Computed values

[PET-MAD-S 1.6+D3(BJ) (machine-learned potential)] LuAgPF (R3m): lowest zone-centre optic mode frequency (negative when imaginary) = 88.04 cm-1
[PET-OMat-S+D3(BJ) (machine-learned potential)] AlGaInO6Sc (R3): cell volume per atom = 10.7 A^3/atom
[DFT-PBE] filled skutterudite Fe4Sb12Sr: cell volume per atom = 23.1 A^3/atom
[DFT (r2SCAN)] Nb4S5Se3 (P3m1), +3% biaxial strain in the (0001) plane (remark: doubtful): DOS near E_F (about ±0.4 eV) = 0.699 states/eV per atom
[DFT-PBEsol] CrMo2N4W (P3m1), -1.5% strain applied along the [0001] axis: DOS near E_F (about ±0.2 eV) = 0.501 states/eV per atom, elastic strain energy = 5.008 meV/atom, stress along the uniaxial loading direction (positive for tension) = -11.13 GPa
[PET-OMat-S (machine-learned potential)] MoNi4 (I4/m), +1.5% biaxial strain in the (001) plane, other dimensions held: elastic strain energy = 7.142 meV/atom, mean in-plane stress (negative in compression) = 6.329 GPa
[MACE-MPA-0 (machine-learned potential)] HfZrSi2Se8 (I-4m2): arithmetic mean of the Voigt and Reuss shear moduli = 20.80 GPa, E_Hill = 54.74 GPa, elastic constant C11 = 66.54 GPa, elastic constant C12 = 22.64 GPa, elastic constant C13 = 43.01 GPa, elastic constant C33 = 141.9 GPa
[DFT-PBEsol] As5GaIn5P (P3m1), (0001)-plane biaxial strain: +1.5%, cell clamped out of plane: average nearest-neighbor distance = 2.591 Å, d_min(P–first shell) = 2.559 Å, maximum distance from P to its first-shell neighbors = 2.606 Å
[rSCAN] Al2AsP (R3m): calculated smallest valence-to-conduction band gap at the same k-point = 2.611 eV
[GLLB-SC] MgZnO2 (P3m1), +2% biaxial strain in the (10-10) plane: calculated E_gap = 3.71 eV; vs observed: MgZnO2 (alloy, P63mc): band gap = 4.5 eV (film)
[GFN1-xTB (tight binding)] Si5Sn7 (P3m1), +1.2% strain applied along the [11-20] axis: elastic strain energy = 0.324 meV/atom, stress along the uniaxial loading direction (positive for tension) = 0.494 GPa
[PET-OMat-S (machine-learned potential)] AlAs4GaIn2 (R3m): formation energy per atom = -0.29 eV atom⁻¹
[HSE06@PBE] CdHgBr4 (P-4m2), -0.75% biaxial strain in the (001) plane: calculated smallest valence-to-conduction band gap at the same k-point = 2.800 eV
[r2SCAN+D3(BJ)-ATM] Al3As4Ga (Amm2) (remark: without LO-TO splitting): top zone-centre optical mode = 391 cm-1
[PBE+D3(BJ)+U] AgNdO2 (I41/amd): net spin moment = 0.74 μB per atom
[BLYP] Mo2S3Se, sheet, -2.4% biaxial strain in its plane: calculated smallest valence-to-conduction band gap at the same k-point = 1.734 eV
[PBE+D3(BJ)] β-InSe: cell volume per atom = 29.2 A^3/atom
[DFT (r2SCAN)] L12 Fe3Pd: DOS near E_F (about ±0.2 eV) = 1.005 states/eV per atom, spin polarization around the Fermi energy = -70.74 %, largest atomic spin magnetic moment = 3.016 μB
[SevenNet-l3i5 (machine-learned potential)] Hf3NbO8 (Amm2) (remark: without LO-TO splitting): top zone-centre optical mode = 674 cm-1
[DFT-PBEsol] TiSTe, sheet (remark: doubtful): E_vac − E_F = 5.12 eV
[DFT (r2SCAN)] W2C (Pbcn): DOS near E_F (about ±0.4 eV) = 0.460 states/eV per atom, energy difference ΔE with respect to the P-31m phase = -15.92 meV/atom
[DFT-PBEsol] CHf2N (R-3m), (0001)-plane biaxial strain: -3%, cell clamped out of plane (remark: doubtful): elastic strain energy = 47.58 meV/atom
[DFT (r2SCAN)] Mg2SSe (Ima2): ΔE relative to the P-4m2 configuration = 1.236 meV/atom
[DFT (r2SCAN)] InSbSeTe2, sheet: average nearest-neighbor distance = 2.934 Å, z_max − z_min of the atomic positions = 6.786 Å, unit-cell edge length a = 4.208 Å, average distance from the In site to its 6 nearest neighbors = 2.931 Å
[HSEsol] FH6NaO6Se (R3), lattice parameters set to NaH6TeO6F values: calculated E_gap = 4.99 eV
[PET-MAD-S 1.6 (machine-learned potential)] Pb3SeTe4Zn2 (C2/m), +0.8% strain applied along the [100] axis: elastic strain energy = 0.100 meV/atom, stress along the uniaxial loading direction (positive for tension) = 0.123 GPa
[PW91] Ag2TmY (Fm-3m), -1.5% (111) biaxial strain: net spin moment = 0.32 μB per atom
[SCAN] AlAsAuCl (R3m): formation energy per atom = -0.52 eV atom⁻¹
[PET-OMat-S (machine-learned potential)] CHf2N2Ti (Imm2) (remark: without LO-TO splitting): top zone-centre optical mode = 630 cm-1
[DFT (LDA)] HgNSbTi (P3m1): ⟨v_F⟩ = 2.234 10⁵ m/s
[HSE03] InO3Sc (Cm): calculated E_gap = 3.76 eV
[DFT-PBEsol] BrCs2IO6 (Cm), (001)-plane biaxial strain: -3%, cell clamped out of plane: calculated E_gap = 2.77 eV